Calculated properties

| Crystal | Space group | System | Theory | Remark | Result | experiment |
|---|---|---|---|---|---|---|
| NaLaHf2O6 | P4/mmm | pressure: 3 GPa | PBE0@PBE | - | theoretical direct band gap 6.285 eV | - |
| HfTiN2 | C2/m | - | PBEsol | - | DOS within ~0.2 eV of EF 0.316 states/eV per atom | - |
| Pb3ZrTi2O9 | Pmm2 | (001) plane strained biaxially by -1% | HSEsol | - | theoretical bandgap energy 3.32 eV | - |
| 2H beta-GaSe | - | (0001) plane strained biaxially by +2.4% | PBE+D3(BJ) | - | atomic volume 25.4 Å³/atom | unstrained GaSe (P63/mmc): volume = 24.24 Å³/atom (diffraction) |
| PbS2O5 | P2_1/c | - | PBE | - | atomic volume 15.3 Å³/atom | - |
| orthorhombic BaH2 | - | - | HSE06@PBE | - | theoretical bandgap energy 3.63 eV | - |
| anti-Ruddlesden-Popper Sr4P2O | I4/mmm | - | LAK | doubtful: it includes the strain energy of another functional's geometry | E_form -1.74 eV atom⁻¹ | - |
| LuAgS2 | I41/amd | +0.8% biaxial strain in the (100) plane | HSE06@PBE | - | theoretical bandgap energy 1.72 eV | - |
| ScInN2 | P-3m1 | - | LDA | - | directionally averaged hole effective mass (harmonic mean) 0.409 m₀ | - |
| cubic Ba2BiTaO6 | - | (110) plane strained biaxially by +1% | PET-OMat-S (machine-learned potential) | - | atomic volume 16.6 Å³/atom | - |
| Sn3Ge2Si | P3m1 | - | PBE | - | E_form 0.07 eV atom⁻¹ | - |
| CrFeAlSb | P2_1 | under uniaxial strain of -2% in the [001] direction | PBE | doubtful: the average over energy may be far from the value at the Fermi level itself, and can even change the other way | DOS within ~0.2 eV of EF 0.565 states/eV per atom; spin polarisation in the vicinity of the Fermi level -30.58 % | - |
| Sn2WMoSe8 | Imm2 | under uniaxial strain of -2.4% in the [001] direction | rev-vdW-DF2 | - | DOS within ~0.4 eV of EF 0.350 states/eV per atom; total energy per atom referenced to zero strain 4.445 meV atom⁻¹; tension-positive uniaxial stress -2.354 GPa | - |
| HfSiO4 | P21 | -3% biaxial strain in the (001) plane, other dimensions held | PBEsol | - | total energy per atom referenced to zero strain 2.861 meV atom⁻¹; mean in-plane stress (negative in compression) -0.726 GPa | - |
| Ga3AlO6 | Cm | -0.8% biaxial strain in the (100) plane | MACE-MPA-0 (machine-learned potential) | - | total energy per atom referenced to zero strain 1.038 meV atom⁻¹; mean in-plane stress (negative in compression) -1.952 GPa | - |
| L12 PdAu3 | Pm-3m | - | PBEsol | - | theoretical density 17.72 g/cm3; average nearest-neighbor distance 2.848 Å; a 4.028 Å; average Au-site bond length (12 nearest neighbors) 2.848 Å | - |